At the vdW-DF2 level, LuMn<sub>2</sub>Sb<sub>2</sub> (#164) shows a net spin moment of 0.00 μB per atom.

At the PBEsol+SOC level, CoNi2Ga (P4/mmm) (-3% uniaxial strain along [001], other dimensions held) shows a net spin moment of 0.47 μB per atom.

According to MGGAC, Sr<sub>2</sub>FeAuP<sub>2</sub> (#187) (remark: not the ground state) has a net spin moment of 0.51 μB per atom.

At the BEEF-vdW level, LiMgPdSn-type MnFeCoSi shows a net spin moment of 1.00 μB per atom. Measurements on it find a saturation moment per atom of 1.025 μB (5 K, SQUID magnetometry).

According to TPSS, ZrPtCoZn (#119) has a net spin moment of 0.26 μB per atom.

According to OFR2, Cu<sub>3</sub>V<sub>2</sub>O<sub>8</sub> (#2) has a net spin moment of 0.23 μB per atom.

At the HSEsol level, CaReF6 (R-3) (+1% biaxial strain in the (11-20) plane) shows a net spin moment of 0.38 μB per atom.

According to PBEsol+SOC, Ba3Ti2S6 (I4/mmm) has a net spin moment of 0.03 μB per atom.

According to r2SCAN+SOC, RbCrF<sub>6</sub> (#148) has a net spin moment of 0.12 μB per atom.

According to HSE06+D3(BJ), MgV<sub>2</sub>I<sub>6</sub> (#12) has a net spin moment of 0.67 μB per atom.

According to SCAN, L10 FePt (#123) (at 3 GPa) has a net spin moment of 1.76 μB per atom. As measured, FePt (P4/mmm) at ambient pressure has a net moment of 1.7 μB/atom.

According to r2SCAN+SOC, FeIr<sub>4</sub> (#87) (remark: not the ground state) has a net spin moment of 0.72 μB per atom.

According to r2SCAN+rVV10, FeIr3Al2 (P-3m1) has a net spin moment of 0.74 μB per atom.

According to WC, MnIr5 (Cmmm) has a net spin moment of 0.33 μB per atom.

At the PBEsol+SOC level, CoZrF<sub>6</sub> (#148) (at 3 GPa) shows a net spin moment of 0.37 μB per atom.

According to HSE06 hybrid DFT, Lu3MoO6 (R-3) (on the lattice of Y3MoO6) has a net spin moment of 0.30 μB per atom.